Crystal	Symmetry	System	experiment	Functional	Remark	Result
Zn3Al6SiP4Se8	I-4	-	-	HSE06	-	computed minimum direct band gap 2.41 eV; computed electronic band gap Eg with SOC included 2.33 eV
Ra6AgS5(151) slab	Cmcm	-	-	r2SCAN+rVV10	-	surface energy σ 0.52 J/m2
La5RhTe4	C2/m	-	-	r2SCAN+rVV10	-	V/N 32.6 Å^3/atom
CdRh2S4	Fd-3m	point defect H(i)	-	r2SCAN, against HSE06's band edges	-	donor ionization energy 0.67 eV; defect acceptor level above the valence band edge 1.63 eV; distance of the deepest charge transition level from the closer band edge 0.67 eV
Na2BiSbO6	P21/c	-	-	HSE06	-	computed band gap 1.99 eV
Rb2LiVO4	Cmc21	-	volume 17.05 Å³/atom (diffraction)	r²SCAN	-	V/N 16.9 Å^3/atom
CaP2O6	C2/c	(110) surface	-	DD-RSH-CAM, as a correction to r2SCAN+rVV10	-	ionisation energy (DD-RSH-CAM) 10.00 eV; E_vac − E_CBM (DD-RSH-CAM) -0.62 eV
Ga6AlAs4Te4	F-43m	-	-	r2SCAN+rVV10	-	formation energy from the elements -0.37 eV atom⁻¹
CsLa3Ni8Ge6As2	P4/mmm	-	-	r²SCAN	-	V/N 18.9 Å^3/atom
Ti2TaO2N	P-6m2	-	-	r²SCAN	-	magnetic moment per atom 0.00 μB/atom
NaCmGe38Se8S32	P-1	-	-	HSE06	-	computed band gap 0.72 eV
Sc4NiPd3	Im-3m	-	-	r²SCAN	-	K0 120 GPa
Cu3Ta7O19	P63/m	(10-10) surface	-	r²SCAN	-	VBM depth below vacuum 6.26 eV
SrCa5Ge2Se4S4	Cm	-	-	r2SCAN+rVV10	-	rigidity modulus 30 GPa; modulus of elasticity in tension 75 GPa
Co3NiSi4	P1	dilute-limit Sb incorporation	-	r²SCAN	-	E_sol(Sb) 2.75 eV; Sb dissolution enthalpy under solute-saturated conditions 2.75 eV; relaxation volume of the Sb solute 10.6 Å3; solution enthalpy difference (at saturation minus from the element) 0.00 eV
Ba4GeO3(110) slab	Cmcm	-	-	r²SCAN	on (110), nearest to O	Ea(NH3* dissociation, r2SCAN) 0.26 eV; r2SCAN transition-state energy for NH3 dissociation -0.4 eV
LiAlSnSiN4	Pc	-	-	r²SCAN	-	computed band gap 3.01 eV
Ca6Cd2As2S5	Cmmm	-	-	r²SCAN	-	V/N 24.5 Å^3/atom
Ca2Gd4Al7Si3O23N	C2	-	-	a calculation of Ce³⁺'s light (PBEsol ΔSCF and a learned potential's force constants)	-	width per band of the emission doublet of trivalent cerium at 300 K 241 meV
NdNi2Ge2(105) slab	I4/mmm	non-spin-polarized	-	r²SCAN	-	surface energy σ 1.31 J/m2
TlMgB5O10	P21/c	-	-	r²SCAN	-	volumetric mass density 4.82 g/cc; formation energy ΔEcp relative to the most competing phases 25 meV atom⁻¹; atomization energy per atom 6.09 eV atom⁻¹
Ba2SeF2	I4/mmm	-	-	r2SCAN+rVV10	-	K0 49 GPa
GeN	P63/mmc	-	-	r2SCAN+rVV10	-	K0 93 GPa
V3GaC2	P63/mmc	(0001) surface	-	r²SCAN	-	surface energy σ 2.40 J/m2
KNbSe2(0001) slab	P63/mmc	-	-	r2SCAN+rVV10	may be polar	surface energy σ 1.09 J/m2
Ti2Mo2Rh2C2N	P63mc	-	-	r²SCAN	-	formation energy from the elements -0.68 eV atom⁻¹
Sm12ScPd11AgSn11	Amm2	-	-	r²SCAN	-	volumetric mass density 9.01 g/cc; formation energy ΔEcp relative to the most competing phases 26 meV atom⁻¹; DOS at the Fermi level 0.39 per eV per atom
Zn15Hf16RuO48(102) slab	P1	-	-	r²SCAN	may be polar	surface energy σ 1.64 J/m2
Sc2SiTe	R-3m	-	-	r2SCAN+rVV10	-	V/N 22.9 Å^3/atom
SrCa2Al6C6	P-31m	-	-	r²SCAN	-	V/N 13.4 Å^3/atom
Zr2CI2(0001) slab	P-3m1	-	-	r2SCAN+rVV10	-	surface energy σ 0.17 J/m2
Sr4GeSe2	I-42d	-	-	r²SCAN	-	magnetic moment per atom 0.00 μB/atom